First-principles data

At the PBEsol level, ordered InP0.5As0.5 (No. 1) shows a lattice constant a of 4.231 Å, a lattice constant b of 7.320 Å and a lattice constant c of 11.19 Å.

At the PBEsol level, PbSiGe2 (No. 115) shows a lattice constant a of 4.144 Å and a lattice constant c of 6.012 Å.

According to PBE, CrNiAs (No. 189) has a lattice constant a of 6.215 Å and a lattice constant c of 3.624 Å. Measurements on it find a = 6.113, c = 3.659 Å (298 K, powder X-ray diffraction).

At the PBEsol level, antiperovskite potassium auride oxide shows a lattice constant a of 5.205 Å. In the lab, K3AuO (Pm-3m) shows a = 5.24 Å (X-ray diffraction).

According to rev-vdW-DF2, Ge2SbAlSe5 (No. 156) has a lattice constant a of 3.910 Å, a lattice constant c of 15.89 Å, a density of 5.439 g/cm³, a mean distance to the nearest neighbour of 2.712 Å and a mean spacing of the layers of 15.89 Å.

At the r2SCAN level, Cd2Sn2AsP3 (No. 5) shows a lattice constant a of 13.13 Å, a lattice constant b of 5.968 Å and a lattice constant c of 5.999 Å.

At the PBE level, an Au substitutional on Ni (Au_Ni) (site 7 of 8) in ordered Ni2Ge0.25Si0.75 (No. 6) (12.5% Au) shows a lattice constant a of 5.195 Å, a lattice constant b of 3.794 Å, a lattice constant c of 7.365 Å, a mean distance from the doped site to its 13 nearest neighbours of 2.722 Å and a change in volume per atom of 6.834 %.

At the PBE level, a Pb substitutional on In (Pb_In) in Sc2InAlN4 (No. 10) (1 in 4) shows a lattice constant a of 5.433 Å, a lattice constant b of 3.200 Å, a lattice constant c of 5.541 Å, a mean distance from the doped site to its 6 nearest neighbours of 2.343 Å and a change in volume per atom of 1.732 %.

According to PBEsol, a Cd substitutional on In (Cd_In) (site 3 of 3) in ordered In0.6Ga0.4Sb (No. 160) (16.7% Cd) has a lattice constant a of 4.474 Å, a lattice constant c of 55.41 Å, a mean distance from the doped site to its 4 nearest neighbours of 2.786 Å and a change in volume per atom of -0.638 %.

According to rev-vdW-DF2, W3MoSe4Te4 (No. 156) has a lattice constant a of 3.416 Å and a lattice constant c of 27.21 Å.

According to PBE, ordered CuTe0.5Se0.5 (No. 187) has a lattice constant a of 4.052 Å, a lattice constant c of 5.363 Å, a density of 7.265 g/cm³, a mean distance to the nearest neighbour of 2.640 Å and a shortest distance between two atoms of 2.583 Å.

At the PBE level, substitutional P (P_C) in C (carbon) (No. 227) (1 in 54) shows a lattice constant a of 3.604 Å, a mean distance from the doped site to its 4 nearest neighbours of 1.709 Å and a change in volume per atom of 2.873 %.

According to PBE, a Pt substitutional on Sc (Pt_Sc) in ScFeO3 (No. 155) (1 in 8) (remark: not the ground state) has a lattice constant a of 5.245 Å, a lattice constant c of 14.17 Å, a mean distance from the doped site to its 6 nearest neighbours of 2.052 Å and a change in volume per atom of -0.237 %.

At the PBE+D3(BJ) level, WCSe (No. 31) shows a lattice constant a of 3.166 Å, a lattice constant c of 4.530 Å, a density of 10.05 g/cm³, a mean distance to the nearest neighbour of 2.025 Å and a mean spacing of the layers of 6.330 Å.

At the PBE level, a Pb substitutional on Mg (Pb_Mg) in Mg2InSn (No. 65) (6.25% Pb) shows a lattice constant a of 6.677 Å, a lattice constant b of 8.719 Å, a lattice constant c of 3.345 Å, a mean distance from the doped site to its 12 nearest neighbours of 3.329 Å and a change in volume per atom of 1.798 %.

According to PBE, TiAl4 (No. 71) has a lattice constant a of 2.999 Å, a lattice constant b of 3.904 Å, a lattice constant c of 14.04 Å, a density of 3.148 g/cm³, a mean distance to the nearest neighbour of 2.754 Å and a shortest distance between two atoms of 2.735 Å.

According to PBEsol, NiFe (No. 166) has a lattice constant a of 2.474 Å, a lattice constant c of 24.50 Å, a density of 8.789 g/cm³, a mean distance to the nearest neighbour of 2.456 Å and a shortest distance between two atoms of 2.456 Å. In the lab, NiFe (tetrataenite, P4/mmm) shows a density of 8.28 g/cm³.

At the PBEsol level, a Ga substitutional on Cd (Ga_Cd) in CdIn2O4 (cadmium indate) (No. 141) (1 in 4) shows a lattice constant a of 6.461 Å, a lattice constant c of 9.199 Å, a mean distance from the doped site to its 4 nearest neighbours of 1.948 Å and a change in volume per atom of -1.612 %.

At the rev-vdW-DF2 level, a Sb substitutional on Te (Sb_Te) (site 2 of 3) in ordered MoS0.5Te1.5 (No. 156) (1 in 12) shows a lattice constant a of 3.425 Å, a lattice constant c of 13.60 Å, a mean distance from the doped site to its 3 nearest neighbours of 2.784 Å and a change in volume per atom of -0.846 %.

According to PBEsol, L12 ScPd3 (No. 221) has a lattice constant a of 3.945 Å. Experimentally, ScPd3 (Pm-3m) has a = 3.958 Å (diffraction).

According to PBE, AgAl (R-3m) has a lattice constant a of 2.959 Å, a lattice constant c of 26.96 Å, a density of 6.571 g/cm³, a mean distance to the nearest neighbour of 2.759 Å and a shortest distance between two atoms of 2.759 Å. In the lab, AgAl (R-3m) shows a = 2.975, c = 26.884 Å (diffraction).

According to r2SCAN, a (001) slab of CsI (cesium iodide) (about 12 Å thick) has a lattice constant a of 5.514 Å, a mean distance to the nearest neighbour of 3.868 Å and a height between the outermost atoms of 7.762 Å.

According to r2SCAN, SrPd5 (No. 191) has a lattice constant a of 5.417 Å and a lattice constant c of 4.397 Å. In the lab, SrPd5 (P6/mmm) shows a = 5.41, c = 4.42 Å (quoted from Pearson's handbooks).

At the PBE level, SiO2 (silica) (No. 33) shows a lattice constant a of 5.133 Å, a lattice constant b of 7.114 Å, a lattice constant c of 5.084 Å, a density of 2.150 g/cm³, a mean distance to the nearest neighbour of 1.625 Å and a shortest distance between two atoms of 1.625 Å. In experiments on SiO2 (amorphous, fused quartz), the density is 2.2 g/cm³ (298 K).

According to LDA, an O substitutional on N (O_N) (next to 6 V) in TaV2N3 (No. 187) (8.33% O) has a lattice constant a of 2.786 Å, a lattice constant c of 8.077 Å, a mean distance from the doped site to its 6 nearest neighbours of 2.081 Å and a change in volume per atom of 0.170 %.

According to PBEsol, Ni3CuAl4 (No. 123) has a lattice constant a of 4.071 Å and a lattice constant c of 5.787 Å.

According to PBE, an I substitutional on Se (I_Se) in wurtzite cadmium selenide (No. 186) (25% I) has a lattice constant a of 4.436 Å, a lattice constant c of 7.766 Å, a mean distance from the doped site to its 4 nearest neighbours of 3.123 Å and a change in volume per atom of 10.88 %.

At the PBEsol level, an Al substitutional on B (Al_B) in w-boron nitride (1 in 24) shows a lattice constant a of 2.569 Å, a lattice constant c of 4.240 Å, a mean distance from the doped site to its 4 nearest neighbours of 1.771 Å and a change in volume per atom of 2.912 %.

At the PBE level, an As substitutional on Ge (As_Ge) (next to 3 Ge and 1 Si) in ordered Si0.5Ge0.5 (No. 11) (under -1.2% of biaxial strain in the (001) plane ({110} on the underlying cubic axes), 1 in 16) shows a lattice constant a of 5.532 Å, a lattice constant b of 3.925 Å, a lattice constant c of 8.030 Å, a mean distance from the doped site to its 4 nearest neighbours of 2.498 Å and a change in volume per atom of 0.578 %.

According to PBEsol, ZrTiVN3 (No. 156) has a lattice constant a of 3.037 Å, a lattice constant c of 7.377 Å, a density of 6.538 g/cm³, a mean distance to the nearest neighbour of 2.117 Å and a shortest distance between two atoms of 2.078 Å.

At the PBE level, a Ni substitutional on Ti (Ni_Ti) in B27 titanium monosilicide (1 in 16) shows a lattice constant a of 6.512 Å, a lattice constant b of 3.644 Å, a lattice constant c of 4.990 Å, a mean distance from the doped site to its 7 nearest neighbours of 2.569 Å and a change in volume per atom of -0.730 %.

At the PBEsol level, a Ni substitutional on Pd (Ni_Pd) in FePd (iron palladium) (No. 166) (25% Ni) shows a lattice constant a of 2.626 Å, a lattice constant c of 12.82 Å, a mean distance from the doped site to its 12 nearest neighbours of 2.623 Å and a change in volume per atom of -4.290 %.